r2SCAN+rVV10 run on In2S3 (space group No. 109) (remark: without LO-TO splitting) finished: highest zone-center phonon = 359 cm-1 [observed: In2S3 (beta, I41/amd): highest zone-centre phonon = 368 cm⁻¹ (300 K, Raman)]
r2SCAN+U run on MgMo2O4 (space group No. 227) (remark: without LO-TO splitting) finished: highest zone-center phonon = 616 cm-1
r2SCANh run on Ga3O3(PO4) (space group R3m) (remark: without LO-TO splitting) finished: highest zone-center phonon = 1156 cm-1
r2SCAN run on Ba6ZrO8 (space group No. 225) (remark: without LO-TO splitting) finished: highest zone-center phonon = 544 cm-1
HSE06 run on MgTeO4 (space group No. 13) (remark: without LO-TO splitting) finished: highest zone-center phonon = 838 cm-1
HSE06 run on La3WO7 (space group Pnma) (remark: without LO-TO splitting) finished: highest zone-center phonon = 765 cm-1
r2SCAN0 run on Y7ScO12 (space group No. 15) (remark: without LO-TO splitting) finished: highest zone-center phonon = 619 cm-1
r2SCAN+rVV10 run on Ba3Lu4O9 (space group No. 146) (remark: without LO-TO splitting) finished: highest zone-center phonon = 696 cm-1
r2SCAN run on ZnMnSi2O6 (space group C2/c) (remark: without LO-TO splitting) finished: highest zone-center phonon = 1054 cm-1
r2SCAN run on ν-DyBO3 (remark: without LO-TO splitting) finished: highest zone-center phonon = 1367 cm-1
HSE06 run on kesterite Cu2ZnGeS4 (remark: without LO-TO splitting) finished: highest zone-center phonon = 383 cm-1
r2SCAN run on Mg3IrO6 (space group R-3) (remark: without LO-TO splitting) finished: highest zone-center phonon = 781 cm-1